DFT results

HSE12s run on ordered LaSb₀.₂P₀.₈ (Immm, orthorhombic) finished: cell volume per atom = 29.1 Å3/atom
r2SCAN meta-GGA run on Y₄Rh₄PbSi₃ (I4mm, tetragonal) finished: cell volume per atom = 19.9 Å3/atom
BLYP run on CaAl₂La (Fm-3m, cubic) finished: cell volume per atom = 28.1 Å3/atom
GGA-PBEsol run on TaNiSi (F-43m, cubic), -2% biaxial strain parallel to (001) finished: cell volume per atom = 14.4 Å3/atom
GGA-PBEsol run on Y₂LuInO (P4/mmm, tetragonal) finished: cell volume per atom = 20.6 Å3/atom
HISS+SOC run on stannite-type Cu₂ZnSiTe₄ finished: cell volume per atom = 26.6 Å3/atom
r2SCAN meta-GGA run on Ti₂Li (I4/mmm, tetragonal) finished: cell volume per atom = 18.5 Å3/atom
r2SCAN meta-GGA run on ordered In₂.₅Ga₀.₅S₄ (I-4, tetragonal), -1% strain applied along the [110] axis finished: cell volume per atom = 23.3 Å3/atom
r²SCAN+D3(BJ) run on Zn2OS (I-42d) finished: cell volume per atom = 15.0 Å3/atom
r²SCAN+D3(BJ) run on FeTaCSe₂ (P3m1, trigonal) finished: cell volume per atom = 15.5 Å3/atom
OFR2 run on MgLu₂Ag (Fm-3m, cubic) finished: cell volume per atom = 23.1 Å3/atom
PET-OMAD-S+D3(BJ) (machine-learned potential) run on Sn₄HfS₄Se₆ (P3m1, trigonal) finished: cell volume per atom = 22.5 Å3/atom
SCAN+rVV10 run on La₂SeSAt₂ (Cm, monoclinic) finished: cell volume per atom = 37.5 Å3/atom
r²SCAN+rVV10 run on tantalum(V) oxide (Pmmn, orthorhombic), +0.8% biaxial strain parallel to (100) finished: cell volume per atom = 13.9 Å3/atom [lab value: unstrained Ta2O5 (Pmmm): volume 12.73 Å³/atom (diffraction)]
DFT-LDA run on SrPb₂SiCl₂ (C2/m, monoclinic) finished: cell volume per atom = 29.0 Å3/atom
GGA-PBEsol run on Ca₂MoO₅ (C2, monoclinic), under 6 GPa pressure finished: cell volume per atom = 13.8 Å3/atom